Simulation summary

formula, functional, computed minimum vertical gap between the valence and conduction bands [eV], computed electronic band gap Eg with SOC included [eV], experiment
orthorhombic antiperovskite Ba3SiO, HSE06, 0.67, 0.66, "band gap = 0.62 eV (orthorhombic inverse perovskite, ceramic, 300 K, diffuse reflectance)"